- Ca2YbGa2H2 (I4/mmm): DFT-PBE atomic volume 19.6 Å³ per atom
- GaAlF6 (C2/m): r2SCAN+rVV10 atomic volume 12.6 Å³ per atom
- 6R-PbI2 (R-3m): vdW-DF3-opt2 atomic volume 42.2 Å³ per atom [measured: volume 41.84 Å³/atom (diffraction)]
- antifluorite Rh2P: DFT-r2SCAN atomic volume 13.9 Å³ per atom [measured: volume 13.90 Å³/atom (diffraction)]
- Cs2NaCrCl6 (Fm-3m): r2SCAN+rVV10 atomic volume 26.6 Å³ per atom
- Be3PdS4 (P42/mmc): DFT-r2SCAN atomic volume 15.5 Å³ per atom
- Li2PbBi2 (I4mm): r2SCAN+rVV10 atomic volume 24.5 Å³ per atom
- Bi2SnSe4 (R3m): r2SCAN+rVV10 atomic volume 29.6 Å³ per atom
- Na2PtS2 (Cmc21): DFT-r2SCAN atomic volume 20.0 Å³ per atom
- Tl2S (P31m): r2SCAN+rVV10 atomic volume 28.9 Å³ per atom [measured: Tl2S (R3): volume 28.91 Å³/atom (diffraction)]
- RbYBr4 (Cmc21): DFT-r2SCAN atomic volume 38.1 Å³ per atom
- NaSn4(PO4)3 (R3c): r2SCAN+rVV10 atomic volume 15.5 Å³ per atom [measured: volume 16.06 Å³/atom (293 K, diffraction)]
- GaSeCl (P63mc): HSE06+D3 atomic volume 25.2 Å³ per atom
- LiLaSb2 (I4/mmm): DFT-r2SCAN atomic volume 27.0 Å³ per atom
- PtGeSe (Pca21): r2SCAN+rVV10 atomic volume 18.4 Å³ per atom [measured: volume 18.24 Å³/atom (diffraction)]
- ZrRu3C (Pm-3m): DFT-r2SCAN atomic volume 13.5 Å³ per atom